First-principles data

| Formula | Symmetry | System | Functional | Remark | Result | lab value |
|---|---|---|---|---|---|---|
| 4H hexagonal Ag | - | initially P63/mmc | SCC-DFTB (tight binding) | - | volume 19.3 Å³ per atom | volume 18.04 Å³/atom (diffraction) |
| ZrHf3N4 | Cmmm | - | PBE | - | density 12.03 g/cm³; mean distance to the nearest neighbour 2.259 Å; lattice constant a 6.440 Å; lattice constant b 9.106 Å; lattice constant c 3.215 Å; mean distance from the Hf site to its 6 nearest neighbours 2.265 Å | - |
| FePtPdNi | Pmmm | biaxially strained by -3.6% in the (010) plane, cell otherwise fixed | EAM (force field) | - | energy relative to the unstrained cell 47.12 meV/atom; mean in-plane stress, positive in tension -17.77 GPa | - |
| NbSiC2 | P63mc | - | PW91 | - | volume 12.4 Å³ per atom | - |
| LiBiHf2O6 | Fm-3m | - | MACE-MPA-0 (machine-learned potential) | - | formation energy -2.65 eV per atom | - |
| spinel CdIn2O4 | Fd-3m | - | LDA | - | calculated band gap 0.89 eV | - |
| Cd3SSeTe | P3m1 | - | MACE-MPA-0 (machine-learned potential) | - | shear modulus (Hill average) 13.55 GPa; Young's modulus (Hill average) 36.47 GPa; elastic constant C11 61.19 GPa; elastic constant C12 28.99 GPa; elastic constant C13 26.50 GPa; elastic constant C33 69.23 GPa | - |
| Ti3Mo5CN7 | Cm | - | PBE | - | shortest distance from Ti to its first shell of neighbours 2.126 Å; longest distance from Ti to its first shell of neighbours 2.187 Å | - |
| Li3N | P6/mmm | (0001)-plane biaxial strain: -0.5% | HSE06@PBE | - | calculated band gap 2.10 eV | unstrained Li3N (hexagonal alpha-Li3N, P6/mmm): band gap 2.18 eV (single crystal, optical measurement) |
| LaCuOSe | P4/nmm | +1% biaxial strain in the (001) plane | PBE | - | strain normal to the (001) plane -1.141 % | - |
| PdPb2 | I4/mcm | at 1 GPa | PBE | - | density of states within about 0.2 eV of the Fermi level 0.483 states/eV per atom | - |
| NiCu | P-6m2 | -2% biaxial strain in the (0001) plane | PET-OMat-S (machine-learned potential) | - | energy relative to the unstrained cell 11.20 meV/atom; mean in-plane stress, positive in tension -8.372 GPa | - |
| CuS | Fm-3m | - | r²SCAN+D3(BJ) | - | volume 14.0 Å³ per atom | CuS (P63/mmc): volume 16.82 Å³/atom (55 K, diffraction) |
| LiBi | P4/mmm | - | SevenNet-0 (machine-learned potential) | - | volume 23.9 Å³ per atom | - |
| wurtzite ZnS | P63mc | -2.4% biaxial strain in the (11-20) plane | PBE+D3 | - | energy relative to the unstrained cell 8.938 meV/atom; mean in-plane stress, positive in tension -2.938 GPa | - |
| Cd4SiS6 | Cc | - | PBEsol | - | lattice constant a 12.28 Å; lattice constant b 7.021 Å; lattice constant c 12.29 Å; density 4.484 g/cm³; mean distance to the nearest neighbour 2.338 Å; β of the conventional cell 110.4 ° | a = 12.31, b = 7.041, c = 12.336 Å (diffraction structure determination, on the paper's own axes), density 4.446 g/cm³ (monoclinic, calculated from lattice parameters) |
| Mn6Pd7Al13 | R-3 | - | PBE | - | lattice constant a 15.62 Å; lattice constant c 5.306 Å | - |
| Al4SbPAs2 | Pm | - | GFN1-xTB (tight binding) | - | volume 22.4 Å³ per atom | - |
| Sb2Se2Te | R-3m | (0001)-plane biaxial strain: +2% | PBE+D3 | - | volume 29.4 Å³ per atom | unstrained Sb2Se2Te (R3m): volume 28.79 Å³/atom (diffraction) |
| wurtzite SiGe | - | - | r²SCAN | - | elastic constant C33 208.0 GPa; elastic constant C44 50.71 GPa; Poisson's ratio (Hill average) 0.196; Vickers hardness (empirical estimate) 9.652 GPa; longitudinal speed of sound in a polycrystal 6.562 km/s; transverse speed of sound in a polycrystal 4.034 km/s | - |
| RhCo2Ag | P3m1 | - | PW91 | - | calculated band gap 0.00 eV | - |
| K4TeO5 | P-1 | - | PBEsol | - | volume 16.7 Å³ per atom | - |
| Ag3Cu3Al2 | Pm | - | LDA | - | formation energy -0.11 eV per atom | - |
| Sn2Si3Ge5 | Imm2 | +1.5% uniaxial strain along [010] | r²SCAN | - | longest distance from Si to its first shell of neighbours 2.445 Å; mean transverse strain -0.299 % | - |
| Hf2GeSiO8 | I-4m2 | - | PBEsol | - | formation energy -3.01 eV per atom | - |
| AgGaSiO4 | I212121 | at p = 3 GPa | GLLB-SC | - | hole mass (harmonic mean over directions) 1.735 m_e | - |
| Zn3SiO5 | P4/nmm | biaxially strained by +1% in the (001) plane, cell otherwise fixed | LDA | - | mean electron effective mass 0.27 electron masses | - |
| zinc-blende ZnO | - | shear strain of +5.4% between the [001] and [110] directions | r²SCAN | - | hole mass (harmonic mean over directions) 0.552 m_e; energy relative to the unstrained cell 7.328 meV/atom; shear stress 3.646 GPa | unstrained ZnO (wurtzite, P63mc): hole mass 0.59 m_e (single value) |
| TiMoRu3Co3 | P4mm | at p = 6 GPa | TPSS | - | density of states within about 0.2 eV of the Fermi level 1.116 states/eV per atom | - |
| GeSi3 | Pmn21 | (001)-plane biaxial strain: +0.75% | LDA | without LO-TO splitting | highest zone-center phonon frequency 498 cm⁻¹ | Si0.75Ge0.25 (diamond-type random alloy, Fd-3m): highest zone-centre phonon 502 cm⁻¹ (film, 300 K, Raman scattering) |
| Al9PtNi2 | P4/mmm | - | PET-OMat-S (machine-learned potential) | - | bulk modulus 118 GPa | - |
| purple plague (AuAl2) | - | uniaxial strain ε = -0.75% along [001] | PBEsol | - | density of states within about 0.2 eV of the Fermi level 0.302 states/eV per atom; mean Fermi velocity 10.84 10⁵ m/s; energy relative to the unstrained cell 0.251 meV/atom; uniaxial stress, positive in tension -0.579 GPa | - |